First-principles data

Ag-In-Sn compound AgInSn (space group P3m1), (11-20) surface, 8.7 Å slab | r2SCAN | average nearest-neighbor distance ⟨dNN⟩ 2.834 Å | film thickness t from the outermost nuclear positions 7.123 Å | minimum distance between any two atoms 2.790 Å
TaTe2 (tantalum telluride) (space group R-3m), 2D sheet, 1 ML | r²SCAN+rVV10 | computed electronic band gap 0.0 eV; vs measured: bulk TaTe2 (C2/m): band gap = 0 eV (metallic, no gap)
SrTiO3 (space group Cm), under +0.75% of biaxial strain in the (11-20) plane | PBE | a-axis length 5.636 Å | length of lattice vector b 5.560 Å | cell length c 3.981 Å
SiO2 (space group C2) | HSE06@PBE | computed maximum bandgap in the neighbourhood of the Fermi energy 7.554 eV | computed occupied-unoccupied gap 7.554 eV; vs measured: SiO2 (quartz, P3121): band gap = 9.0 eV (approximate)
cubic RbMgF3 | PET-MAD-S 1.6+D3(BJ) (machine-learned potential) | Voigt–Reuss–Hill shear modulus 52.45 GPa | polycrystalline Young's modulus (Hill) 128.2 GPa | C11 141.0 GPa | C12 44.97 GPa | C44 55.64 GPa | Poisson's ratio (Hill) 0.222
(11-20)-oriented Al2NP surface (space group P3m1), 7.0 Å slab | SCAN (remark: doubtful: it includes the strain energy of another functional's geometry) | γ_surf 0.5 J/m²
(001)-oriented WSBr surface (space group F-43m), 5.0 Å slab | PBE | IP 4.4 eV
r-BN (space group R3m), sheet, 3 layers | rev-vdW-DF2 (remark: doubtful) | IP 6.0 eV
GeSi2N4 (space group R3m), Sb substituting for Ge (4-fold site), 1 in 4 | PET-OMAD-S (machine-learned potential) | energy of substitution 2.8 eV
(111)-oriented c-Si surface, film thickness: 15.7 Å, termination: H | revPBE | IP 4.7 eV
Mg-Pt-Al compound Mg3Pt2Al (space group Fd-3m) | PBEsol | D(E) averaged from about 0.4 eV below to about 0.4 eV above EF 0.372 states/eV per atom
Mg2Zn4S3Te3 (space group Cm) | vdW-DF-C09 | hole effective mass (harmonic mean over directions) 0.335 m_e | ΔE_mix vs. P3m1 Mg2STe and P3m1 Zn2STe -0.128 meV per atom